Computed values

At the DFT (PBEsol) level, hexagonal V3Nb2N5 in P-6m2 shows a cell volume per atom of 9.3 Å^3/atom.
At the DFT (r2SCAN) level, tetragonal Cu2SiSe4 in I-42m (ε_biax = +1.6% in the (110) plane) shows a cell volume per atom of 22.4 Å^3/atom.
According to Stillinger-Weber (force field), orthorhombic Hg4CdSe3STe in C222_1 (ε_biax = +2% in the (010) plane) has a cell volume per atom of 28.9 Å^3/atom.
At the SCAN+rVV10 level, TeAs2 in P-3m1 (-0.75% uniaxial strain along [1-100]) shows a cell volume per atom of 24.1 Å^3/atom.
According to DFT (PBEsol), monoclinic Ni2La2O5 in C2/c (at 6 GPa) (remark: doubtful) has a cell volume per atom of 11.6 Å^3/atom.
According to DFT (r2SCAN), W5Mo7 in P2/m has a cell volume per atom of 15.8 Å^3/atom.
According to DFT-LDA, L12 Ni3Sn in Pm-3m has a cell volume per atom of 12.0 Å^3/atom. In experiments on it, the volume is 13.03 Å³/atom (diffraction).
At the mBEEF level, tetragonal PbSiAs2 in I-42d shows a cell volume per atom of 25.4 Å^3/atom.
At the GAM level, orthorhombic Hf5C4P in Immm shows a cell volume per atom of 13.3 Å^3/atom.
At the DFT (PBEsol) level, rhombohedral Zn4MgSe2Te3 in R3m (under uniaxial strain of +1% in the [11-20] direction) shows a cell volume per atom of 26.7 Å^3/atom.
At the DFT (PBEsol) level, orthorhombic VTaIn6O8 in Pmm2 (ε_biax = +1.6% in the (001) plane) shows a cell volume per atom of 18.7 Å^3/atom.
According to DFT (r2SCAN), orthorhombic Re4Ti3Si in Pmmm has a cell volume per atom of 14.5 Å^3/atom.
According to DFT (r2SCAN), anatase TiO2 in I4_1/amd (under uniaxial strain of -0.5% in the [100] direction) has a cell volume per atom of 11.4 Å^3/atom. As measured, unstrained TiO2 (I41/amd) has a volume of 11.35 Å³/atom (298 K, diffraction).
According to DFT (PBEsol), Ga2Al3NAs4 in R3m has a cell volume per atom of 20.1 Å^3/atom.
According to HISS, orthorhombic SnCu2Te3 in Imm2 (ε_biax = +0.5% in the (010) plane) has a cell volume per atom of 28.9 Å^3/atom.
According to r²SCAN+D3(BJ), C12H14N4O6Hg in P-1 has a cell volume per atom of 9.6 Å^3/atom.
According to PET-OMat-S (machine-learned potential), MgHg2Zn3Te6 in Pmm2 has a cell volume per atom of 32.7 Å^3/atom.
According to DFT (PBEsol), monoclinic SnZnAg2STe3 in Cm has a cell volume per atom of 28.7 Å^3/atom.
According to PET-OMAD-S (machine-learned potential), La3Ru2Ge3 in C2/m (+1% biaxial strain in the (010) plane) has a cell volume per atom of 22.9 Å^3/atom.
According to MACE-MPA-0 (machine-learned potential), rhombohedral SiGe4 in R-3m (ε_biax = +2% in the (11-20) plane) has a cell volume per atom of 23.4 Å^3/atom.
At the DFT (r2SCAN) level, tetragonal Bi3Hg4Rb in P4/mmm shows a cell volume per atom of 33.1 Å^3/atom.
At the DFT (r2SCAN) level, trigonal MnPdCoFe3 in P3m1 shows a cell volume per atom of 12.8 Å^3/atom.
According to HSE03, orthorhombic Ti5CuNi2 in Imm2 has a cell volume per atom of 14.3 Å^3/atom.
According to MS-B86bl, hexagonal Al3Cu2NiSc3 in P-62m has a cell volume per atom of 16.5 Å^3/atom.